Calculated properties

Formula	Space group	System	Theory	Remark	Result	measured
HfNbN2	C2	-	rSCAN	-	N(E) within ~0.4 eV of EF 0.319 states/eV per atom	-
alpha-quartz SiO2	P3121	(0001) biaxial strain, ε = +2.4%	PBEsol	-	static dielectric constant ε0 4.6	unstrained SiO2 (quartz, P3121): static permittivity = 4.2
NiFe	Cm	(001) biaxial strain, ε = +1%	PET-OMat-S (machine-learned potential)	-	volume per atom 11.3 A^3/atom	unstrained NiFe (P4/mmm): volume = 11.49 Å³/atom (diffraction)
FeNiB	Fmmm	-	LDA (VWN)	-	N(E) within ~0.2 eV of EF 0.955 states/eV per atom; spin polarization near the Fermi level -15.52 %; largest local spin magnetic moment μ_spin 1.248 Bohr magnetons	-
NaLiAl2O4	C2/m	+2.4% [001]/[010] shear strain	SevenNet-l3i5+D3(BJ) (machine-learned potential)	-	lowest optical phonon frequency at Γ (imaginary shown as negative) 204.6 cm^-1	-
SnSi5C4Ge2	P3m1	(10-10) biaxial strain, ε = +1.5%	PBE	-	volume per atom 15.0 A^3/atom	-
HfTaNbN3	Cm	+3.38% [001]/[010] shear strain	PBE	-	mean NN distance 2.195 angstrom; smallest first-neighbour distance of hafnium 2.201 angstrom; longest Hf–neighbour distance in the first coordination sphere 2.279 angstrom	-
Ba2ScGaO4F2	I4/mmm	(110) biaxial strain, ε = +1%	LDA	-	CBM effective mass 0.49 m_e	-
BiSbSTe2	R3m	+2.4% biaxial strain in the (0001) plane, other dimensions held	PBE+D3(BJ)	-	computed bandgap energy 0.52 eV	-
V3Ga	Cmmm	-	PET-OMat-S (machine-learned potential)	-	formation enthalpy -0.08 eV/atom	-
CdVF5	Cmcm	-	PBE+U	-	cell parameter a 3.966 angstrom; unit cell dimension b 10.59 angstrom; cell parameter along the c axis 10.13 angstrom	-
CrWN2	P-3m1	+2% uniaxial strain along [0001], other dimensions held	PBE	doubtful	N(E) within ~0.2 eV of EF 0.671 states/eV per atom; ⟨vF⟩ 4.553 10⁵ m/s; elastic strain energy 8.622 meV atom⁻¹; applied uniaxial stress (σ > 0 for tension) 14.74 GPa	-